Computed values

Compound  Space group  System  Theory  Remark  Result  experiment
rhombohedral PtNi3(11-20) surface  R-3m  5.2 Å film  DFT-HSE06  doubtful: it includes the strain energy of another functional's geometry  surface energy 1.80 J/m²  -
cubic Rb2NaNiF6(110) surface  Fm-3m  11.8 Å film  HSEsol  -  magnetic moment 0.10 μB per atom  -
tetragonal manganese disilicide(001) surface  I4/mmm  3.7 Å film  BLYP+SOC  doubtful: it includes the strain energy of another functional's geometry  surface energy 1.01 J/m²  -
fergusonite YNbO4  C2/c  Cu substituting for Nb, 1 in 4  vdW-DF-cx  -  theoretical widest gap near the Fermi level 2.620 eV; theoretical gap between filled and empty levels 0.183 eV  YNbO4 (C2/c): optical gap = 4.4 eV (at an unstated temperature, from Tauc plots of transmittance, on a single crystal)
rhombohedral Sc4Cu3AgO8  R-3m  -  MACE-MPA-0 (machine-learned potential)  -  volume 13.4 Å³ per atom  -
orthorhombic BaMgH4  Cmcm  bismuth substitutional on magnesium, 1 in 8  DD-RSH-CAM  -  theoretical gap between filled and empty levels 1.686 eV; net spin moment of the cell 1 μB; largest spin moment on one atom 0.350 μB  -
Pt2Cu5Ge  Pbam  Ag substituting for Pt, 1 in 8  DFT-HSE06  -  density of states within about 0.4 eV of the Fermi level 0.249 states/eV per atom  -
orthorhombic CoNi5(010) surface  Cmmm  10.4 Å film  r2SCAN+rVV10  -  theoretical band gap 0.00 eV  -